Calculated properties

SCAN gives Cu3SbTe4 [No. 215] a density of states within about 0.2 eV of the Fermi level of 0.379 states/eV per atom.
SOGGA11 gives La3Cu2Zn4 [No. 12] a density of states within about 0.2 eV of the Fermi level of 0.862 states/eV per atom.
MS2 gives Pb3CdSe4 [No. 123] (-1.5% uniaxial strain along [110]) a density of states within about 0.2 eV of the Fermi level of 0.017 states/eV per atom.
HSE06 predicts that L10 NiPt has a density of states within about 0.2 eV of the Fermi level of 0.324 states/eV per atom, a spin polarisation near the Fermi level of -35.18 % and a largest spin moment on one atom of 1.219 μB. Experiment gives Ni0.5Pt0.5 (alloy, Fm-3m) an ordered moment of 0.28 μB (for Ni, magnetic diffuse neutron scattering).
HSE06 gives Ti2AlC MAX phase (-1% uniaxial strain along [1-100]) a density of states within about 0.2 eV of the Fermi level of 0.240 states/eV per atom, an energy relative to the unstrained cell of 1.453 meV/atom and a uniaxial stress, positive in tension of -3.368 GPa.
r²SCAN gives Ba2PdNiSb2 [No. 187] a density of states within about 0.2 eV of the Fermi level of 0.669 states/eV per atom, a spin polarisation near the Fermi level of -39.18 % and a largest spin moment on one atom of 0.384 μB.
GFN1-xTB (tight binding) gives NbPt2SSe5 [No. 156] (at 1 GPa) a density of states within about 0.2 eV of the Fermi level of 0.963 states/eV per atom.
r2SCAN+SOC gives Zr4PtIn3 [P4/mmm] a density of states within about 0.2 eV of the Fermi level of 0.658 states/eV per atom.
v2-sregTM gives TiPt2Al [P4/mmm] a density of states within about 0.2 eV of the Fermi level of 0.739 states/eV per atom and a mean Fermi velocity of 3.540 10⁵ m/s.
r²SCAN predicts that Ni2PtAl3 [No. 65] has a density of states within about 0.2 eV of the Fermi level of 0.380 states/eV per atom.
r²SCAN predicts that W4Mo3 [R-3m] (-1.2% biaxial strain in the (0001) plane) has a density of states within about 0.2 eV of the Fermi level of 0.466 states/eV per atom, an energy relative to the unstrained cell of 7.324 meV/atom and a mean in-plane stress, positive in tension of -6.226 GPa.
PBEsol predicts that Al5N2PAs2 [No. 160] has a density of states within about 0.2 eV of the Fermi level of 0.092 states/eV per atom.
HSE06 predicts that Mg3Pd4Ga2 [No. 164] has a density of states within about 0.2 eV of the Fermi level of 0.292 states/eV per atom.
r²SCAN gives Nb3B2 [No. 127] (+1.2% biaxial strain in the (001) plane) a density of states within about 0.2 eV of the Fermi level of 0.253 states/eV per atom, an energy relative to the unstrained cell of 5.828 meV/atom and a mean in-plane stress, positive in tension of 6.322 GPa.
r²SCAN predicts that La2Mn3ZnSi4 [No. 115] has a density of states within about 0.2 eV of the Fermi level of 0.469 states/eV per atom, a spin polarisation near the Fermi level of -41.14 % and a largest spin moment on one atom of 3.497 μB.
AM05 predicts that ScCo2Ga2 [No. 139] has a density of states within about 0.2 eV of the Fermi level of 0.655 states/eV per atom.
vdW-DF-C09 predicts that La5TlSe4 [I4/m] has a density of states within about 0.2 eV of the Fermi level of 0.496 states/eV per atom.
PBEsol gives Sc4In3Te [Cmmm] a density of states within about 0.2 eV of the Fermi level of 0.707 states/eV per atom.
HSE12s+SOC gives Au4Al5 [P-1] a density of states within about 0.2 eV of the Fermi level of 0.228 states/eV per atom.
BEEF-vdW gives Nb2Pt3 [No. 139] a density of states within about 0.2 eV of the Fermi level of 0.630 states/eV per atom.
optB88-vdW gives 2H-NbS2 [P63/mmc] a density of states within about 0.2 eV of the Fermi level of 0.942 states/eV per atom.
r²SCAN gives SrPd2Si2 [No. 129] (+3.38% shear strain between [001] and [110]) a density of states within about 0.2 eV of the Fermi level of 0.428 states/eV per atom, an energy relative to the unstrained cell of 3.780 meV/atom and a shear stress of 1.941 GPa.
WC predicts that Hf2CuAs4 [No. 115] has a density of states within about 0.2 eV of the Fermi level of 0.211 states/eV per atom.
WC predicts that Zr2AgNi3In2 [No. 115] has a density of states within about 0.2 eV of the Fermi level of 0.674 states/eV per atom.